Simulation summary

At the PET-OMAD-S (machine-learned potential) level, RbAlP (No. 12) (-1.6% strain applied along the [010] axis) shows an elastic strain energy of 1.195 meV/atom and an applied uniaxial stress (σ > 0 for tension) of -0.971 GPa.
In the lab, BiCrO3 (monoclinic distorted perovskite, C2/c) shows a band gap of 1.4 eV (powder, soft X-ray emission and absorption). According to HSE06, bismuth chromite (BiCrO3) (No. 161) (remark: not the ground state) has a theoretical band gap of 3.16 eV.
According to PBEsol+DMFT, MnRu (No. 221) (lattice fixed to that of MnFe) has a largest long-lived d-shell local moment in the paramagnetic state of 2.052 μ_B and a largest instantaneous d-shell magnetic moment of 2.671 μ_B.
According to PET-OMat-S (machine-learned potential), LaPtGe2Si (No. 107) has a formation enthalpy of -0.79 eV/atom.
At the MACE-MPA-0 (machine-learned potential) level, Sr2SnTiO6 (No. 123) shows a formation enthalpy of -2.81 eV/atom.
At the HSE06 level, tetragonal calcium titanium trioxide (No. 140) (-1.5% strain applied along the [110] axis) shows a lowest ω_opt(Γ) (< 0 if imaginary) of -100.7 cm-1.
According to r²SCAN+SOC, Ba2MgUO6 (Fm-3m) (+3% biaxial strain in the (111) plane, other dimensions held) has an elastic strain energy of 21.37 meV/atom and a mean biaxial stress (tension positive) of 7.229 GPa.
At the PET-OMat-S (machine-learned potential) level, MnFeNi6 (P4/mmm) shows a B0 of 170 GPa.